C6H18F4GeP2 (P21/c): theory against experiment

Volume. Calculations give 9.16 Å³/atom with r2SCAN+rVV10. Experiment gives 9.65 Å³/atom (100 K, diffraction).